Computed values

With rVV10, we obtain for ZrMoTe4 (space group Pmmn) a bulk modulus K of 37 GPa.

Calculations on Ag2 S2 Si1 Te2 Zn1 (space group Fmm2, no. 42) with hybrid DFT (HSE06) yield a theoretical bandgap of 0.69 eV.

Calculations on Y3Sb2Te (space group P-3m1) with SevenNet-0 (machine-learned potential) yield an arithmetic mean of the Voigt and Reuss shear moduli of 18.99 GPa, an aggregate Young's modulus Y (VRH) of 51.47 GPa, a C11 of 82.66 GPa, a C12 of 39.27 GPa, a C13 of 53.79 GPa and a C33 of 73.82 GPa.

Calculations on Co2 Ga2 La1 (space group I4/mmm, no. 139) with WC (remark: doubtful: it includes the strain energy of another functional's geometry) yield an enthalpy of formation of -0.40 eV/atom.

With r²SCAN+D3(BJ), we obtain for ordered Cd0.75Hg0.25S (space group P-43m, no. 215) a cell volume per atom of 25.2 Å^3/atom.

With PET-OMAD-S (machine-learned potential), we obtain for BaTaO3 (space group Pm-3m) a bulk modulus K of 192 GPa.

With DFT (PBEsol), we obtain for Cu1 Ni3 Si2 (space group P6/mmm, no. 191) a C33 of 356.0 GPa, a C44 of 79.69 GPa, a direction-averaged Drude plasma frequency of 5.226 eV, an in-plane Drude plasma frequency of 3.846 eV, a free-carrier plasma energy in the c direction of 7.234 eV and a ρ × λ (directional average) of 11.31 10⁻¹⁶ Ω m².

Calculations on Ba4SiGeTe4Se4 (space group Pm) with DFT (r2SCAN) yield a Te-site bond distance averaged over the first neighbor shell of 2.532 Å.

Calculations on Ag1 Au4 In1 (space group C2/m, no. 12) with hybrid DFT (HSE06) yield a near-Fermi-level density of states (DOS, window half-width ≈ 0.2 eV) of 0.260 states/eV per atom.

Calculations on Ag2 Ga3 (space group P-3m1, no. 164) with hybrid DFT (HSE06) yield a cell volume per atom of 19.1 Å^3/atom.

With MACE-MPA-0 (machine-learned potential), we obtain for Cu1 Pt2 Si1 (space group P4/mmm, no. 123) a cell volume per atom of 13.9 Å^3/atom.

With DFT (r2SCAN), we obtain for n = 2 Ruddlesden–Popper Sr3Ti2O7 a static dielectric constant of 129.4. As measured, it has a static permittivity of 57.9 (Ruddlesden-Popper n=2, ceramic, 300 K, dielectric measurement).